Computed values

intermetallic AuLiGa (F-43m) by MACE-MPA-0 (machine-learned potential) → bulk modulus K 47 GPa
Ni (Fm-3m) by DFT (PBEsol) → bulk modulus K 230 GPa [lab value: bulk modulus 183 GPa (fcc, polycrystal)]
Hf4Al3C6 (hafnium aluminum carbide) (P63/mmc) by MACE-MPA-0 (machine-learned potential) → bulk modulus K 236 GPa
zinc-blende ZnS (F-43m) by DFT-LDA → bulk modulus K 83 GPa [lab value: bulk modulus 75 GPa (zincblende)]
YGaN2 (yttrium gallium nitride) (P3m1) by SevenNet-l3i5 (machine-learned potential) → bulk modulus K 124 GPa
BaSnHf2O6 (barium tin hafnium oxide) (Pmm2) by r2SCAN meta-GGA (remark: doubtful: the cell is unstable against strain in DFT) → bulk modulus K 156 GPa
Rh (Fm-3m) by DFT (PBEsol) → bulk modulus K 298 GPa [lab value: bulk modulus 264 GPa (fcc, ultrasound)]
Ge5C3 (Pm) by PET-MAD-S 1.6 (machine-learned potential) → bulk modulus K 129 GPa
L12 Pt3Pb (Pm-3m) by DFT (PBEsol) → bulk modulus K 206 GPa
BP (R-3m) by PET-MAD-S 1.6+D3(BJ) (machine-learned potential) → bulk modulus K 168 GPa [lab value: BP (F-43m): bulk modulus 173 GPa]
γ-TiAl (P4/mmm) by r2SCAN meta-GGA → bulk modulus K 122 GPa [lab value: TiAl (γ, P4/mmm): bulk modulus 111 GPa]
fluorite-type PtAl2 (Fm-3m) by DFT (PBE) → bulk modulus K 130 GPa
TiNbC2 (titanium niobium carbide) (P4/mmm) by revPBE → bulk modulus K 272 GPa
BaSrZr2O6 (P4/mmm) by DFT (PBEsol) → bulk modulus K 163 GPa
La2PbZrO6 (lanthanum lead zirconium oxide) (R-3) by PBE+U → bulk modulus K 87 GPa
KEuNi2As2 (potassium europium nickel arsenide) (P-3m1) by PET-OMat-S (machine-learned potential) → bulk modulus K 49 GPa
SC16 GaAs (Pa-3) by GFN1-xTB (tight binding) → bulk modulus K 53 GPa [lab value: GaAs (F-43m): bulk modulus 74.8 GPa (single crystal, 300 K, from single-crystal elastic constants)]
MgO (magnesium oxide) (Fm-3m) by LAK → bulk modulus K 171 GPa [lab value: bulk modulus 162 GPa (periclase, 298 K)]
ordered GeS0.5Se0.5 (Pmn21) by DFT-LDA → bulk modulus K 48 GPa
rock-salt TiN by DFT (PBEsol) → bulk modulus K 302 GPa [lab value: bulk modulus 277 GPa]
MgZnSi2O6 (R3) by r2SCAN meta-GGA → bulk modulus K 211 GPa
NaKTaNbO6 (R3) by SevenNet-l3i5 (machine-learned potential) (remark: doubtful) → bulk modulus K 137 GPa
MgCd2ZnO4 (magnesium cadmium zinc oxide) (P3m1) by MACE-MPA-0 (machine-learned potential) → bulk modulus K 99 GPa
InAs (indium arsenide) (Pa-3) by PET-OMAD-S (machine-learned potential) → bulk modulus K 53 GPa [lab value: InAs (cubic, F-43m): bulk modulus 58 GPa]
intermetallic PdCd2 (I4/mcm) by DFT (PBEsol) → bulk modulus K 69 GPa
RuCuAl2 (P4/mmm) by DFT (PBEsol) → bulk modulus K 171 GPa
ZnHg3SeTe3 (P4/mmm) by MACE-MPA-0 (machine-learned potential) → bulk modulus K 48 GPa
GaSc3AlN5 (gallium scandium aluminum nitride) (R3m) by MACE-MPA-0 (machine-learned potential) → bulk modulus K 212 GPa
intermetallic TiRu2Al (Fm-3m), in the unit cell of TiNi2Al by DFT (PBEsol) → bulk modulus K 344 GPa
BC8 C by Tersoff (force field) → bulk modulus K 396 GPa [lab value: C (diamond, Fd-3m): bulk modulus 450 GPa]
TiV3O8 (Pmmm) by PET-OMat-S (machine-learned potential) → bulk modulus K 224 GPa
Al2SbAs (P-4m2) by PET-OMat-S (machine-learned potential) → bulk modulus K 57 GPa